First-principles data

SnSi2Ge3 (C2221) by mBEEF → atomic volume 23.3 Å³/atom
Zn6Ni5Mn (Immm) by r²SCAN → atomic volume 12.0 Å³/atom
Au2Pd3NiTa2 (C222) by SevenNet-0 (machine-learned potential) → atomic volume 15.8 Å³/atom
TaB2 (I41/amd) by PET-MAD-S 1.6 (machine-learned potential) → atomic volume 9.1 Å³/atom [measured: TaB2 (P6/mmm): volume = 8.90 Å³/atom (diffraction)]
SnCa3 (P63/mmc) by r²SCAN+SOC → atomic volume 31.1 Å³/atom
IrNiPd4 (Amm2) by r²SCAN → atomic volume 14.4 Å³/atom
Pt3WRe2Hf6 (Cmmm) by r²SCAN → atomic volume 17.8 Å³/atom
AlInNb4C2 (Amm2) by r²SCAN → atomic volume 15.2 Å³/atom
Al3Fe (P42/mnm) by r²SCAN → atomic volume 15.2 Å³/atom
Ga3AlS4Se2 (Cm) by PET-OMat-S (machine-learned potential) → atomic volume 25.7 Å³/atom
CdZn4Sc6Si (Cmmm) by r²SCAN+D3(BJ) → atomic volume 18.4 Å³/atom
InAlGa2Cu4Co4Ti4 (I-42m) by SOGGA → atomic volume 12.8 Å³/atom
Mo11V (Immm) by r²SCAN → atomic volume 15.4 Å³/atom
LaIr2Ge2 (P4/nmm) by MACE-MPA-0 (machine-learned potential) → atomic volume 19.1 Å³/atom
Ag6Pt3NiY6 (P-6) by GGA-PBEsol → atomic volume 20.7 Å³/atom
SnSi8C (Cm) by MACE-MPA-0 (machine-learned potential) → atomic volume 19.5 Å³/atom